Compound; Space group; Case; lab value; Method; Remark; Calculated band gap [eV]
rhombohedral Pb3 S5 Zn2; R3m; -; -; HISS+SOC; -; 1.43
orthorhombic Al1 As1 Ga2 Sb2; Imm2; -; -; GGA-PBEsol; -; 0.52
tetragonal Ag1 In1 Sn1; I4mm; -; -; HSE; -; 0.00
trigonal Br6 K2 Th1; P-31m; -2% [11-20] uniaxial strain; -; r2SCAN+D3(BJ); -; 4.49
monoclinic Au2 Bi1 Ge2 Sb1; Pm; uniaxial ε_[001] = +1%, ε_⊥ = 0; -; HSEsol; doubtful: it relaxed to a cell whose proportions differ from the given one's by over 8%; 0.00
BaTiAs2S8; P-3; -; -; optB88-vdW; -; 0.61
alpha-titanium; -; uniaxial ε_[0001] = +2%, ε_⊥ = 0; unstrained Ti (P63/mmc): band gap 0 eV (a metal, no gap); HISS; -; 0.00
Sr3Mg2CoO6; C2; -; -; GW (G₀W₀@r2SCAN); -; 2.36
moncheite (platinum ditelluride); -; -; PtTe2 (1T monolayer, P-3m1): band gap 0.51 eV (monolayer, film, scanning tunneling spectroscopy); HSE12; -; 0.00
tetragonal ordered Mg0.6Zn0.4S; I-4m2; -; -; HSE; -; 3.93
YInF4; C2/c; on the lattice of ScInF4; -; HSE; -; 2.96
tetragonal Ba1 Ge2 Ir1 Ru1; I-4m2; -; -; DFT-LDA; -; 0.00